Simulation summary

Q: What does optB88-vdW give for Co1 Li2 O4 Ti1 (space group C2/m)?
A: The max. atomic spin moment m<sub>s</sub> is 2.485 μ_B.

Task: estimate the r2SCAN result for cobalt aluminum oxide (space group Fd-3m).
Answer: max. atomic spin moment m<sub>s</sub> 2.432 μ_B
Experimentally, it has an ordered moment of 1.9 μB (spinel, for Co, 3 K, neutron powder diffraction).

Q: What does vdW-DF give for a freestanding sheet of 2H-vanadium disulfide (space group P6<sub>3</sub>/mmc) (1 ML)?
A: The max. atomic spin moment m<sub>s</sub> is 0.952 μ_B.

Task: estimate the LDA (VWN) result for a sheet of CrSiTe3 (space group R-3) (3 layers).
Answer: max. atomic spin moment m<sub>s</sub> 3.107 μ_B